Simulation summary

Mg2CdHgTe4 [I-4, tetragonal], under biaxial strain of +3% in the (001) plane by DFT (r2SCAN) => volume 35.1 Å³/atom
NiLi8 [I4/mmm, tetragonal] by DFT (r2SCAN) => volume 16.9 Å³/atom
Sb4Te3 [R-3m, rhombohedral] by optPBE-vdW => volume 33.9 Å³/atom [measured: volume 31.50 Å³/atom (293 K, diffraction)]
SrCrPO2 [P4/mmm, tetragonal], at 4 GPa by DFT (r2SCAN) => volume 13.7 Å³/atom
Pd4Ag5 [Immm, orthorhombic], under biaxial strain of -1.5% in the (100) plane by EAM (force field) => volume 15.6 Å³/atom
In3Cu2Co2Sb3 [P3m1, trigonal] by HSEsol => volume 18.6 Å³/atom
Zn3HgSe2Te2 [Amm2, orthorhombic] by DFT (PBEsol) => volume 26.7 Å³/atom
SrTa2As2O11 [Cm, monoclinic] by DFT (r2SCAN) => volume 14.7 Å³/atom
HfPd6Al [Cmmm], Cmmm order by PET-MAD-S 1.6 (machine-learned potential) => volume 15.2 Å³/atom
Ru2Pd3Pt3 [C222, orthorhombic] by DFT (r2SCAN) => volume 14.7 Å³/atom
In2Ga5P6Sb [R3m, rhombohedral] by PET-OMAD-S (machine-learned potential) => volume 22.7 Å³/atom
HfWZr2Si4 [Pmm2, orthorhombic] by DFT (PBEsol) => volume 16.8 Å³/atom
BaSrCrSnO6 [F-43m, cubic], under biaxial strain of -1.5% in the (001) plane by DFT (PBEsol) => volume 12.3 Å³/atom
Zr2Ag5 [I4/mmm, tetragonal] by DFT (PBEsol) => volume 18.2 Å³/atom
CrRu3 [Pm-3m, cubic], +1.6% strain applied along the [001] axis by LAK => volume 13.7 Å³/atom
Ba2Zn2GeSn [P-6m2, hexagonal], +1.5% strain applied along the [0001] axis by DFT (PBEsol) => volume 29.0 Å³/atom
Ti2Br5F [Amm2] by DFT (LDA) (remark: doubtful: this method may have relaxed the cell to another structure than the given one) => volume 24.9 Å³/atom
LaCu3O4 [Pm-3n, cubic] by r2SCAN+D3(BJ)-ATM => volume 11.7 Å³/atom
AlTaO4 (aluminum tantalate) [P1, triclinic] by DFT (PBEsol) => volume 10.2 Å³/atom [measured: AlTaO4 (C2/m): volume 11.73 Å³/atom (diffraction)]
Tl5Sn3 [P4/mmm, tetragonal] by DFT (LDA) => volume 27.0 Å³/atom
Rh3ReAs4 [Pm, monoclinic] by DFT (PBEsol) => volume 15.4 Å³/atom
Mn2FePtNi4Pd4 [P1, triclinic] by hybrid DFT (HSE06) => volume 14.0 Å³/atom
LuPdSn2 [P4/nmm] by PET-OMat-S (machine-learned potential) => volume 22.6 Å³/atom
MoCr5AlGa [Pmm2, orthorhombic], under biaxial strain of -2.4% in the (001) plane by DFT (PBEsol) => volume 11.9 Å³/atom
SrCa2MoN4 [Pmn21, orthorhombic] by DFT (r2SCAN) => volume 17.5 Å³/atom
A15 V3Ge by PET-MAD-S 1.6 (machine-learned potential) => volume 13.3 Å³/atom [measured: volume 13.48 Å³/atom (diffraction)]
RaSr2PdO5 [Immm], +0.8% uniaxial strain along [010] by PET-MAD-S 1.6 (machine-learned potential) => volume 15.7 Å³/atom
K2Fe2AlGaH12 [C2, monoclinic], under biaxial strain of +1.5% in the (001) plane by PET-OMAD-S+D3(BJ) (machine-learned potential) => volume 9.9 Å³/atom
YZnSn [P63/mmc, hexagonal], under biaxial strain of +1% in the (0001) plane by MACE-MPA-0 (machine-learned potential) => volume 23.2 Å³/atom
Ni5Si [Cmmm, orthorhombic], without spin polarization by DFT (r2SCAN) => volume 10.4 Å³/atom
La6Cu2ZnAg3 [I4mm, tetragonal] by hybrid DFT (HSE06) => volume 27.0 Å³/atom
orthorhombic perovskite cadmium titanate [Pnma, orthorhombic] by MACE-MPA-0 (machine-learned potential) => volume 11.4 Å³/atom [measured: CdTiO3 (Pna21): volume 11.03 Å³/atom (diffraction)]